First-principles data

crystal  method  calculated energy band gap [eV]  experiment
spinel Si3N4  HSE06@PBE  4.8  band gap 4.85 eV (powder, soft X-ray emission and absorption)